DFT results

| Compound | Space group | Case | Method | Mean atomic volume [Å³/atom] | measured |
|---|---|---|---|---|---|
| AlCuSeS | #24 | - | r2SCAN+rVV10 | 19.7 | - |
| α-sodium metaaluminate | - | treated as non-magnetic | r2SCAN+rVV10 | 9.3 | - |
| Ho3Ga5O12 | Ia-3d | - | DFT (r2SCAN) | 11.4 | volume 11.60 Å³/atom (300 K, diffraction) |
| Zr-Hg compound ZrHg<sub>2</sub> | #139 | - | DFT (r2SCAN) | 21.4 | - |
| Sr<sub>23</sub>CoNb<sub>4</sub>O<sub>32</sub> (strontium cobalt niobium oxide) | #8 | - | DFT (r2SCAN) | 17.2 | - |
| Mg<sub>18</sub>Hg<sub>17</sub>AlS<sub>36</sub> (magnesium mercury aluminum sulfide) | #5 | - | r2SCANh | 24.1 | - |
| YAuTe<sub>2</sub> (yttrium gold telluride) | #156 | - | r2SCAN+rVV10 | 30.4 | - |
| CaPb<sub>7</sub>Ti<sub>12</sub>O<sub>32</sub> (calcium lead titanium oxide) | #8 | - | HSE06+D3 | 13.1 | - |
| In3Se4 | R-3m | - | optB86b-vdW | 25.4 | - |
| Sc-Co-Al compound ScCoAl<sub>5</sub> | #123 | - | DFT (r2SCAN) | 15.9 | - |
| Y-Mg-Rh compound YMg<sub>2</sub>Rh<sub>3</sub> | #164 | - | DFT (r2SCAN) | 16.5 | - |
| HfTaV4 | F-43m | - | DFT (r2SCAN) | 15.5 | - |
| Sc<sub>2</sub>Ge (scandium germanide) | #62 | - | DFT (r2SCAN) | 20.2 | - |
| ordered Ta<sub>0.5</sub>Nb<sub>0.5</sub>WB<sub>2</sub> | #25 | - | DFT (r2SCAN) | 10.8 | - |
| Cu4HfTe4 | I-42m | - | DFT (r2SCAN) | 24.7 | - |
| CuGaSe2 | P-4m2 | - | r2SCAN+rVV10 | 21.5 | CuGaSe2 (I-42d): volume 21.76 Å³/atom (293 K, diffraction) |
| Sc<sub>2</sub>RuSi<sub>2</sub> (scandium ruthenium silicide) | #12 | - | DFT-PBEsol | 16.8 | - |
| Rb<sub>2</sub>MnO<sub>4</sub> (rubidium manganate) | #62 | - | DFT (r2SCAN) | 18.3 | - |
| PtSrTeO<sub>6</sub> | #149 | - | r2SCANh | 14.1 | - |
| BaFeTeO6 | P312 | - | r2SCAN+U | 14.9 | - |
| ScZr<sub>3</sub>N (scandium zirconium nitride) | #221 | - | DFT (r2SCAN) | 19.1 | - |
| GaTe (gallium(II) telluride) | #139 | - | r2SCAN+rVV10 | 24.7 | GaTe (C2/m): volume 29.94 Å³/atom (diffraction) |
| Ni-Ir-In-Sn compound Ni<sub>5</sub>IrIn<sub>3</sub>Sn<sub>3</sub> | #25 | - | DFT (r2SCAN) | 17.5 | - |
| Cu6AuGe | P-6m2 | - | DFT (r2SCAN) | 12.7 | - |